Simulation summary

Formula & Space group & Theory & Remark & Formation energy per atom [eV/atom] & experiment \\
\hline
Ga4AlSb5 & I-4m2 & PBEsol & - & -0.12 & - \\
BaSr3Ga4Si4 & P-6m2 & r²SCAN+rVV10 & doubtful: it includes the strain energy of another functional's geometry & -0.56 & - \\
rhombohedral vanadium aluminum carbide (V$_2$AlC) & R$\bar{3}$m & PBEsol & - & -0.49 & V2AlC (P63/mmc): formation enthalpy = -188.3 kJ/mol (298 K, from measured equilibrium temperature) \\
triclinic ordered WS$_{0.5}$Se$_{1.5}$ & P$\bar{1}$ & r²SCAN & doubtful: it includes the strain energy of another functional's geometry & -0.59 & - \\
hexagonal cesium zinc antimonide (CsZnSb) & P6$_3$/mmc & SevenNet-0+D3(BJ) (machine-learned potential) & - & -0.36 & - \\
monoclinic LiC$_2$S$_2$ & C2/m & PBEsol & - & -0.07 & - \\
tetragonal barium scandium lithium oxide (Ba$_2$ScLiO$_4$) & P4/mmm & PBEsol & - & -2.79 & - \\
trigonal ZrHfS$_3$Se & P3m1 & RPA@r²SCAN & - & -1.74 & - \\
KB2TaO6 & R-3 & SevenNet-l3i5 (machine-learned potential) & - & -2.59 & - \\
monoclinic yttrium scandium carbide (YSc$_5$C$_4$) & C2/m & PBEsol & - & -0.44 & - \\
V6PtCd & Pm-3 & MACE-MPA-0 (machine-learned potential) & - & -0.02 & - \\
cubic CuSn$_2$ intermetallic & Fm$\bar{3}$m & rSCAN & doubtful: it includes the strain energy of another functional's geometry & 0.10 & - \\
orthorhombic barium calcium cadmium selenide (BaCaCdSe$_3$) & Cmcm & PBEsol & - & -1.54 & - \\
trigonal Sr$_3$OS$_2$ & P$\bar{3}$m1 & MS2 & doubtful: it includes the strain energy of another functional's geometry & -2.41 & - \\
trigonal zirconium titanium telluride (ZrTi$_2$Te$_6$) & P$\bar{3}$1m & HSE06+D3(BJ) & - & -0.89 & - \\
In3Sn2 & P-3m1 & HSE06 & - & 0.08 & - \\